Crystal & Symmetry & Case & Method & Remark & Calculated band gap Eg [eV] & lab value \\
\hline
Nb4VZn & Amm2 & - & HSE06 & - & 0.00 & - \\
Heusler ScPd₂Sn & - & under uniaxial strain of +3% in the [001] direction, other dimensions fixed & HSE03 & - & 0.00 & unstrained ScPd2Sn (Fm-3m): band gap 0 eV (a metal, no gap) \\
Sn₂PbTe₃ & P6₃22, hexagonal & - & HSE03 & - & 0.00 & - \\
Au₂P₂Se₃O & Cm, monoclinic & - & HSE06+D3(BJ) & - & 0.00 & - \\
CaZrGa & P4/nmm, tetragonal & - & r2SCAN & - & 0.00 & - \\
BiO2 & C2/c & - & BEEF-vdW & - & 1.10 & optical gap 2.0 eV (at an unstated temperature) \\
SrAg2PbS4 & I-42m & - & AM05 & - & 0.00 & - \\
Ti₂IrAl₂ & P1̄, triclinic & - & r2SCAN & - & 0.00 & - \\
BaN2 & C2/c & - & r²SCAN-L & - & 0.00 & - \\
Cd₂Mg₂SeTe₃ & P3m1, trigonal & +1.5% [11̄00]/[112̄0] shear strain & HISS+SOC & - & 2.05 & - \\
HfAuGa & F-43m & - & rSCAN & - & 0.69 & - \\
BaSiN₂ & I4̄2d, tetragonal & - & HSE06 & - & 3.30 & BaSiN2 (Cmce): band gap 4.1 eV (powder, diffuse reflectance) \\
Cs2NaInH6 & Fm-3m & - & PBEsol & - & 1.13 & - \\
AuInSn & Pmn2₁, orthorhombic & - & HISS+SOC & - & 0.00 & - \\
Cs₅AuO₂Se & P4/mmm, tetragonal & in the unit cell of Cs₅AuO₂Te & DD-r²SCANH & - & 3.47 & - \\
BaAg2NbS4 & I222 & - & PBEsol+DMFT & - & 0.00 & - \\
CdMg₂S₂Se & R3m, rhombohedral & - & GW (G0W0 from r²SCAN) & - & 3.00 & - \\
monoclinic nickel tungsten oxide & - & -3% isotropic strain within the (100) plane & HSE06 & not the ground state & 3.56 & NiWO4 (P2/c): optical gap 3.0 eV (from a Tauc plot that assumes an indirect gap, at room temperature, by optical absorption, on a platelet of compacted powder) \\
Zr₂TaSiC₄ & P3m1, trigonal & (112̄0) plane strained biaxially by +3%, remaining dimensions unchanged & SCAN & - & 0.00 & - \\
AlIn6GaN8 & P3m1 & on the lattice of ScIn6GaN8 & HISS & - & 1.66 & - \\
YAg₅ & F4̄3m, cubic & - & PBEsol+U & - & 0.00 & - \\
CdHfO3 & R-3 & - & HSE06 & - & 4.59 & - \\
B6AlP5As2 & R3m & - & HSE06 & - & 0.00 & - \\
LuTeCl & P4/nmm, tetragonal & in the unit cell of CeTeCl & HSE03 & - & 1.38 & - \\